Calculated properties

rhombohedral Rh2S3 (R-3c) / HSE06 / calculated direct band gap: 1.43 eV [measured: Rh2S3 (Pbcn): band gap = 0.8 eV (300 K, thermal activation)]
YbOCl (R-3m) / r2SCAN+rVV10 (remark: the magnetic order is undecided) / maximum on-site magnetic moment: 0.92 μ_B / Js: 0.21 T / energy change from FM to the most stable non-FM ordering: 0.0 meV per magnetic atom [measured: saturation moment per atom = 0.5667 μB (layered trigonal R-3m, single crystal, in a saturating field, in the basal plane, 1.8 K, vibrating sample magnetometry)]
orthorhombic ScCr2O3Cl3 (Pmmn) / r2SCAN+rVV10 (remark: the magnetic order is undecided) / magnetization M: 0.67 μB/atom
rhombohedral PbTiO3 (R-3) / r2SCAN+rVV10 / magnetization M: 0.00 μB/atom
rock-salt SnAs (Fm-3m) / r2SCAN / theoretical density: 6.77 g/cm^3 / cohesive energy Ec: 3.11 eV/atom / D(EF): 0.307 per eV per atom
orthorhombic SbOF (Pca21) / HSE06 / calculated band-gap energy: 4.61 eV
rhombohedral CrNbF6 (R-3) / r2SCAN+rVV10 / formation energy from the elements: -3.07 eV/atom
orthorhombic Ag3VO4 (Fdd2) / HSE06 / calculated band-gap energy: 2.21 eV
hexagonal Sc2TiBe3Si3 (P-62m) / r2SCAN / formation energy from the elements: -0.58 eV/atom
rhombohedral CaMg3CdTe5 (R3m) / r2SCAN / formation energy from the elements: -1.06 eV/atom
cubic Ti2H (Pn-3m) / r2SCAN / formation energy from the elements: -0.23 eV/atom
tetragonal ZnGa4TcTe8 (P-4) / r2SCAN+rVV10 / average volume per atom: 30.7 Å^3/atom
rutile HfO2 (P42/mnm) / PBE / theoretical density: 9.06 g/cm^3 / cohesive energy Ec: 7.65 eV/atom [measured: HfO2 (monoclinic, P21/c): cohesive energy = 7.6959 eV per atom (0 K); HfO2 (phase not stated): density = 10.2 g/cm³]
layered LiCoO2, element: Li / r2SCAN+U / mean binding energy of the Li: 4.30 eV per atom / mean voltage for removing all the Li: 4.30 V / swelling with the Li, against the emptied crystal: 1.5 % / energy above rivals with all the Li removed: 186 meV per atom / mean voltage of taking out all its Li: 4.30 V
monoclinic C5H3NCl4 (Cm) / r2SCAN+D4 / calculated direct band gap: 3.30 eV
monoclinic TaNb2Os4Ir (P2/m) / r2SCAN / formation energy from the elements: -0.30 eV/atom